Formula & Space group & System & Method & Remark & Result & expt. \\
\hline
bismuth monotelluride (BiTe) & Fm$\bar{3}$m, cubic & - & RPA@r²SCAN & - & formation energy from the elements -0.02 eV/atom & BiTe (P-3m1): formation enthalpy -34 kJ/mol (298 K, EMF of concentration cells) \\
Cu4Hg2SiGeS4Se4 & P1 & at 2 GPa & MACE-MPA-0 (machine-learned potential) & - & V/N 21.2 Å^3/atom & - \\
C$_4$H$_7$I$_2$NTe$_2$ & Cc, monoclinic & uniaxial strain ∥ [001]: +1.2% & GGA-PBEsol & doubtful & electron band mass 1.92 m_0 & - \\
SnTiBa$_2$O$_6$ & P4/mmm, tetragonal & under +1.8% shear between [001] and [110] & TASK & doubtful & hole effective mass (harmonic mean over directions) 1.203 m_0 & - \\
PS$_2$ & C2, monoclinic & - & LAK & doubtful: it includes the strain energy of another functional's geometry & formation energy from the elements -0.17 eV/atom & - \\
ZnPd$_4$Sr$_2$Ge$_3$ & P$\bar{4}$m2, tetragonal & keeping the Sr$_2$Pd$_4$ZnSi$_3$ lattice & WC & - & density of electronic states g(E) within roughly 0.2 eV on either side of the Fermi level 0.499 states/eV per atom & - \\
magnesium niobate (MgNb$_2$O$_6$) & P$\bar{3}$1m, trigonal & keeping the MgV$_2$O$_6$ lattice & HSE & - & average distance from each atom to its closest neighbor 1.936 Å; Nb-site bond length averaged over the 6 nearest neighbours 1.925 Å & - \\
CdPd$_2$Sc & Fm$\bar{3}$m, cubic & - & r²SCAN & - & unit cell dimension a 6.521 Å; theoretical density 8.866 g cm⁻³; average distance from each atom to its closest neighbor 2.824 Å & - \\
Ni5GaP & P4/mmm & -2% biaxial strain in the (100) plane & HSE03 & - & V/N 11.0 Å^3/atom & - \\
Co$_3$Si & P6$_3$/mmc, hexagonal & +3% [1$\bar{1}$00] uniaxial strain, lateral dimensions fixed & HSE & - & calculated VBM–CBM gap 0.00 eV & unstrained Co3Si (phase not stated): band gap 0 eV (metallic, no gap) \\
GaMn$_6$ZrSi$_5$ & P$\bar{6}$m2, hexagonal & - & GGA-PBEsol & - & magnetic moment per atom 0.72 μ_B/atom & - \\
Cr7Ga & I4/mmm & - & r²SCAN & doubtful & formation energy from the elements -0.03 eV/atom & - \\
GaAu$_3$Sr & P4/nmm, tetragonal & - & r²SCAN+rVV10+SOC & - & density of electronic states g(E) within roughly 0.2 eV on either side of the Fermi level 0.296 states/eV per atom & - \\
Sn$_3$Pb$_3$Se$_4$Te$_2$ & C2/m, monoclinic & under +6.75% shear between [010] and [001] & LAK & - & calculated VBM–CBM gap 0.00 eV & - \\
Cu$_2$ScLuO$_2$Se$_2$ & P4mm, tetragonal & 20 GPa & mBJ & - & calculated minimum direct band gap 2.642 eV & - \\
Cd$_2$ZnTi & P4/mmm, tetragonal & keeping the TiZnIn$_2$ lattice & HSE & doubtful: differences from other cells or methods may come from unequal k-meshes, smearings or other settings & C$_{44}$ 55.69 GPa & - \\